First-principles data

With PET-OMat-S (machine-learned potential), we obtain for VNaO$_2$S (space group P4/mmm) a second-order elastic constant C$_{44}$ of 44.83 GPa, a Poisson's ratio (Hill) of 0.236, an aggregate compressional wave velocity V$_P$ of 8.047 km/s, an isotropic aggregate V$_S$ of 4.730 km/s and a Θ$_D$ (elastic) of 651.9 K.

Calculations on alpha-GeSe (space group Pnma) (-3% biaxial strain in the (100) plane) with rev-vdW-DF2 yield a cell length a of 11.16 angstrom, a lattice constant b of 3.781 angstrom, a cell parameter along the c axis of 4.241 angstrom, a density of 5.626 g/cm³, an average nearest-neighbor distance ⟨d$_{NN}$⟩ of 2.584 angstrom and a minimum distance from Ge to its nearest neighbors of 2.584 angstrom. In the lab, GeSe (orthorhombic layered alpha phase, Pnma) shows a = 10.84 Å (powder, Pnma setting, X-ray diffraction reference card, on the paper's own axes). In the lab, unstrained GeSe (orthorhombic, Pnma) shows a density of 5.6 g/cm³ (298 K).